Computed values

[HSE06] orthorhombic Ge₄Hf₂NbNi₄ (Immm): volume = 14.4 Å³/atom
[r²SCANh] tetragonal Bi₂MnSr (I4̄m2), at 6 GPa: volume = 27.1 Å³/atom; vs lab value: Bi2MnSr (I4/mmm) at ambient pressure: volume 30.32 Å³/atom (diffraction)
[rev-vdW-DF2] monoclinic ordered Hf₀.₈Zr₀.₂S₁.₆Te₀.₄ (C2/m), at 0.5 GPa: volume = 23.9 Å³/atom
[r2SCAN] Pt4AuNi5 (P4/mmm) (remark: doubtful): volume = 13.3 Å³/atom